* AgCuIn2Se4 (I-42m), (100) surface, 5.9 Å film: r²SCAN+D3(BJ) computed minimum direct band gap 0.741 eV; vs experiment: AgCuIn2Se4 (alloy, I-42d): band gap = 1.09 eV (film, 300 K, optical transmission)
* Co3Pt5 (#65): OFR2 average DOS within approximately ±0.4 eV of the Fermi level 1.030 states/eV per atom, spin polarisation of the electronic states near the Fermi level -40.21 %, largest local spin magnetic moment μ_spin 2.034 μB
* S5Se3VW3 (#6), neutral W vacancy (site 3 of 3), 24-atom supercell, elemental reference states: rev-vdW-DF2 (remark: doubtful: it includes the strain energy of another functional's geometry) ΔEf 5.2 eV
* SrGe2 (R-3m), (11-20) surface, 8.2 Å film: PBEsol+D3(BJ) ionization potential 3.0 eV
* Au4Cu (#87), (100)-oriented surface, slab thickness = 9.6 Å: r2SCAN meta-GGA average DOS within approximately ±0.2 eV of the Fermi level 0.282 states/eV per atom
* In3GaNAs3 (Cm), (010) surface, 6.0 Å film: HSE06 hybrid DFT (remark: doubtful: it includes the strain energy of another functional's geometry) surface formation energy 0.5 J/m²
* Au2Zn4Zr3 (#12), (001)-oriented surface, slab thickness = 7.0 Å: r2SCAN meta-GGA mean NN distance 2.667 Å, slab thickness between the outermost nuclei 5.231 Å, shortest interatomic distance 2.559 Å
* S2SnTe2Zr (#164): r²SCAN+D3(BJ) average DOS within approximately ±0.4 eV of the Fermi level 0.377 states/eV per atom